Simulation summary

PBEsol predicts that Ge₂O₆SiZr (Pmm2) (at the lattice parameters of Ge₂ZrTiO₆) has a computed band gap of 1.62 eV.

Measurements on unstrained BC2N (phase not stated) find a band gap of 2.0 eV. PBE0 predicts that BC₂N (P222₁) (biaxially strained by -1.6% in the (010) plane) has a computed band gap of 4.13 eV.

AM05 gives RhRu (P2/m) a computed band gap of 0.00 eV.

vdW-DF-C09 predicts that CGe₂PbSi₂ (P3m1) (biaxially strained by -1.6% in the (0001) plane) has a computed band gap of 0.00 eV.

LDA gives zirconium nitride iodide (R3̄m) a computed band gap of 0.60 eV.

rev-vdW-DF2 gives O₂PbZn (P4mm) a computed band gap of 1.58 eV.

WC gives CdPb₅Se₆ (C2/m) a computed band gap of 0.70 eV.

PBE predicts that BGaP₂ (R3m) has a computed band gap of 0.49 eV.

PBEsol gives EuS₄V (I4₁/amd) a computed band gap of 0.00 eV.

In experiments on Si (P63/mmc), the band gap is 1.2 eV (4-layer polytype, optical transmission). HSE06 predicts that hexagonal diamond silicon has a computed band gap of 0.97 eV.

PBEsol predicts that Ca₂O₆SnTi (Amm2) has a computed band gap of 2.70 eV.

RPBE predicts that BaMgF2Br2 (Cm) (on the lattice of BaMgF2Cl2) has a computed band gap of 4.47 eV.

PBEsol gives AgAl₂Cu (Cm) (uniaxially strained by +1.6% along [001], zero transverse strain) a computed band gap of 0.00 eV.

In experiments on KF (Fm-3m), the band gap is 10.9 eV (rocksalt, 80 K, direct, Γ15(3/2)-Γ1 interband threshold, optical absorption). GW (G₀W₀@LDA) gives potassium fluoride (Fm3̄m) a computed band gap of 10.18 eV.

HSE06@PBE predicts that Br₆CsPb₂Rb (P4/mmm) (at the lattice parameters of CsRbPb₂I₆) has a computed band gap of 2.76 eV.

When NiSi (Pnma) is measured, the band gap is 0 eV (a metal, no gap). PBE gives nickel monosilicide (P4/mmm) a computed band gap of 0.00 eV.

PBE0 predicts that Sr4IBr7 (Cm) (on the lattice of Ca4IBr7) has a computed band gap of 6.05 eV.

HSE06 predicts that Br₆IrTi (C2/c) has a computed band gap of 2.03 eV.

PBE0 predicts that CuOSbSe (R3m) (2 GPa) has a computed band gap of 1.65 eV.

PBE gives Al₂LaO₆Y (I4̄2m) a computed band gap of 3.71 eV.

r2SCAN predicts that C₇Si (P4̄3m) has a computed band gap of 2.94 eV.

PBE gives GeSi4C5 (R3m) (on the lattice of PbSi4C5) a computed band gap of 1.32 eV.

In experiments on unstrained Li3N (P6/mmm), the band gap is 2.2 eV (300 K). PBEsol predicts that Li3N (P6/mmm) (+3% biaxial strain in the (10-10) plane, other dimensions held) has a computed band gap of 0.88 eV.

r2SCAN gives CdBi2 (I4122) a computed band gap of 0.00 eV.